Crystal; Space group; System; measured; Functional; Result
β-InSe; P63/mmc; -; a = 4.005, c = 16.66 Å (beta polytype, hexagonal, single crystal, X-ray diffraction), density = 5.55 g/cm³ (hexagonal); PBE+D3(BJ); "lattice constant a 4.029 Å; lattice constant c 16.77 Å; density 5.457 g/cm³; mean distance to the nearest neighbour 2.660 Å; shortest distance from In to another atom 2.660 Å"
CdPbSSe; R3m, No. 160; biaxial ε_∥ = -1.5%, (0001) plane; -; r²SCAN+rVV10; "lattice constant a 3.957 Å; lattice constant c 21.19 Å; density 7.463 g/cm³; mean distance to the nearest neighbour 2.812 Å; shortest distance from Pb to its first shell of neighbours 3.012 Å; longest distance from Pb to its first shell of neighbours 3.014 Å"
InSc6N7; R-3m, No. 166; at a pressure of 6 GPa; -; PBEsol; "lattice constant a 3.160 Å; lattice constant c 53.84 Å; density 5.164 g/cm³; mean distance to the nearest neighbour 2.222 Å; shortest distance from Sc to its first shell of neighbours 2.200 Å; longest distance from Sc to its first shell of neighbours 2.229 Å"
MnP-type FeP; -; biaxial ε_∥ = -1%, (010) plane; "FeP (Pnma): a = 5.099, b = 3.251, c = 5.695 Å (diffraction, on the paper's own axes); unstrained FeP (MnP type, Pnma): density = 6.07 g/cm³ (298 K)"; PBE; "lattice constant a 5.107 Å; lattice constant b 3.077 Å; lattice constant c 5.713 Å; density 6.422 g/cm³; mean distance to the nearest neighbour 2.215 Å; shortest distance from P to its first shell of neighbours 2.215 Å"
Ba2SbTaO6; Fm-3m; at 5 GPa; -; LDA; "lattice constant a 8.319 Å; density 7.768 g/cm³; mean distance to the nearest neighbour 2.177 Å; shortest distance from Ta to its first shell of neighbours 1.954 Å; longest distance from Ta to its first shell of neighbours 1.954 Å; change in volume -2.998 %"
WMoS3Se; Cm; -; -; PBE+D3(BJ); "lattice constant a 24.43 Å; lattice constant b 3.186 Å; lattice constant c 5.519 Å; density 7.054 g/cm³; mean distance to the nearest neighbour 2.423 Å; β of the conventional cell 94.31 °"
Hg9AgNiBa3; Pmm2, No. 25; -; -; PBE; "lattice constant a 7.442 Å; lattice constant b 17.36 Å; lattice constant c 6.191 Å"
trigonal GeSb4Te7; -; biaxial ε_∥ = -2.4%, (0001) plane; "unstrained GeSb4Te7 (hexagonal, P-3m1): a = 4.21, c = 23.65 Å; unstrained GeSb4Te7 (trigonal, P-3m1): density = 6.503 g/cm³ (calculated from lattice parameters)"; rVV10; "lattice constant a 4.273 Å; lattice constant c 24.57 Å; density 6.210 g/cm³; mean distance to the nearest neighbour 3.046 Å; shortest distance from Sb to its first shell of neighbours 3.031 Å; longest distance from Sb to its first shell of neighbours 3.229 Å"
NbTa2Si6; C222, No. 21; under uniaxial strain of -1.2% in the [010] direction; -; PBEsol; "lattice constant a 4.779 Å; lattice constant b 8.164 Å; lattice constant c 6.576 Å; density 8.067 g/cm³; mean distance to the nearest neighbour 2.568 Å; shortest distance from Ta to its first shell of neighbours 2.599 Å"
Hf2LaNaS6; Amm2, No. 38; -; -; PBE; "lattice constant a 9.933 Å; lattice constant b 6.903 Å; lattice constant c 7.211 Å; density 4.777 g/cm³; mean distance to the nearest neighbour 2.552 Å"
ordered ZnSe0.5S0.5; P-4m2, No. 115; biaxial ε_∥ = -1%, (001) plane; -; PBEsol; "lattice constant a 3.849 Å; lattice constant c 5.563 Å; density 4.872 g/cm³; mean distance to the nearest neighbour 2.353 Å; shortest distance from Se to its first shell of neighbours 2.419 Å; longest distance from Se to its first shell of neighbours 2.419 Å"
hexagonal CdCsBr3; -; under uniaxial strain of +1% in the [11-20] direction; "unstrained CdCsBr3 (RbNiCl3 type, P63/mmc): a = 7.68, c = 6.73 Å (X-ray diffraction); unstrained CdCsBr3 (hexagonal, P63/mmc): density = 4.77 g/cm³"; PBE; "lattice constant a 7.895 Å; lattice constant c 6.905 Å; density 4.292 g/cm³; mean distance to the nearest neighbour 3.041 Å; shortest distance from Cd to its first shell of neighbours 2.813 Å; longest distance from Cd to its first shell of neighbours 2.819 Å"